Calculated properties

## tetragonal CdGeAs2 (I-42d, No. 122), keeping the CdSiAs2 lattice
PBE+D3(BJ) results
calculated band gap: 0.00 eV
experimental value: unstrained CdGeAs2 (I-42d): band gap = 0.53 eV